DFT results

hybrid DFT (HSE06) gives GaAl3N4 [P-43m] (+1.5% biaxial strain in the (001) plane) a calculated E_g (direct) of 4.460 eV. Experimentally, Al0.75Ga0.25N (alloy, wurtzite, P63mc) has a band gap of 5.25 eV (film, 300 K, deep-UV photoluminescence).

DFT (r2SCAN) gives tetragonal Ir3 Zn1 [I4/mmm] a ρ(300 K) of 9.4 μΩ cm.

DFT (PBEsol) predicts that tetragonal ordered Nb0.5Ta0.5Al3 [P4/mmm] (remark: doubtful) has a ρ(300 K) of 25.6 μΩ cm.

hybrid DFT (HSE06) predicts that Y2Pd4AlGa3 [Amm2] has a volume per atom of 18.4 Å³ per atom.

DFT (r2SCAN) gives cubic Cr1 V1 [Pm-3m] (on the lattice of VMo) a mean nearest-neighbour (NN) spacing of 2.650 Å and an average of the 8 shortest interatomic distances from the Cr site of 2.650 Å.

MS1 predicts that B19 WIr (+1.5% biaxial strain in the (100) plane) has a density of states within about 0.2 eV of the Fermi energy of 0.611 states/eV per atom, an average v_F of 5.665 10⁵ m/s, a strain energy of 14.51 meV/atom and an average in-plane stress (tensile positive) of 10.36 GPa.

MACE-MPA-0 (machine-learned potential) predicts that η-Ti3N2 (remark: without LO-TO splitting) has a highest phonon wavenumber at q = 0 (without LO–TO splitting) of 536 cm⁻¹.

hybrid DFT (HSE06) gives Al3BP3Sb [P3m1] (remark: without LO-TO splitting) a highest phonon wavenumber at q = 0 (without LO–TO splitting) of 570 cm⁻¹.